First-principles data

- NbLuSr2O6 double perovskite: r²SCAN magnetization M 0.00 Bohr magnetons per atom
- LiMgAgZn (space group F-43m): phonons alone in r2SCAN, at 300 K electronic mean free path ℓ at T = 300 K calculated with r²SCAN 16.1 nm
- rock-salt BaTe (space group Fm-3m): r²SCAN magnetization M 0.00 Bohr magnetons per atom
- ullmannite NiSbS: r²SCAN V/N 17.4 Å³/atom [experiment: volume 17.41 Å³/atom (diffraction)]
- Li3BaHg2 (space group P6/mmm), wavelength: 555, thickness: 10: PBEsol, from the optical spectrum intraband plasma frequency 4.43 eV
- orthorhombic Fe4O5 (space group No. 63): r2SCAN+U V/N 10.1 Å³/atom [experiment: volume 9.94 Å³/atom (diffraction)]
- NaGa5Ge (space group P4/nmm): r2SCAN+rVV10 spin polarization of the current (negative for minority spin) 0.0 %, rms Fermi velocity 9.18 10⁵ m/s, ħω_p (minimum over directions) 2.06 eV, ρλ figure of merit 12.0 10⁻¹⁶ Ω m², ρλ figure of merit along the optimum axis 8.4 10⁻¹⁶ Ω m², (ρλ)_max (worst axis) 81.8 10⁻¹⁶ Ω m²
- triclinic Sc6NiCl10 (space group No. 2): r2SCAN+rVV10 mass density 2.95 g cm⁻³, decomposition energy ΔE_d (compound minus competing phases) -6 meV/atom, cohesion energy 4.67 eV atom⁻¹